KMgPuBr₆ (P3̄1c, #163) by r2SCAN+rVV10 => net magnetization 0.19 T
Ni5Cu4 (I4/mmm) by r²SCAN => net magnetization 0.31 T, spin polarization at the Fermi level -65 %
Rb₂CrO₃ (C2/c, #15) by r2SCAN+U => net magnetization 0.23 T
Ni8IrPt2 (P-1) by r²SCAN => net magnetization 0.71 T, spin polarization at the Fermi level -66 %
La₃Si₂ (Immm, #71) by r²SCAN => net magnetization 0.082 T, spin polarization at the Fermi level 35 %
Mn₂CrTe₄ (Imma, #74) by r2SCAN+rVV10 => net magnetization 0.78 T, spin polarization at the Fermi level 100 %
Sr2La2MgRu3O12 (P21/c) by r²SCAN => net magnetization 0.29 T, spin polarization at the Fermi level -100 %
Na₄Cr₃VSe₈ (R3̄m, #166) by r²SCAN => net magnetization 0.39 T
NaNb₄(PO₄)₆ (R3̄, #148) by r²SCAN => net magnetization 0.071 T
MnCoSb (Fm3̄m, #225) by r²SCAN => net magnetization 0.86 T, spin polarization at the Fermi level 38 % [experiment: saturation moment per atom = 1.333 μB (magnetization)]
Ca₂Ce₃NpN₆ (C2/m, #12) by r²SCAN => net magnetization 0.30 T, spin polarization at the Fermi level 87 %
Sr3Mn2O5Cl2 (I4/mmm) by r2SCAN+U => net magnetization 0.50 T, spin polarization at the Fermi level 100 %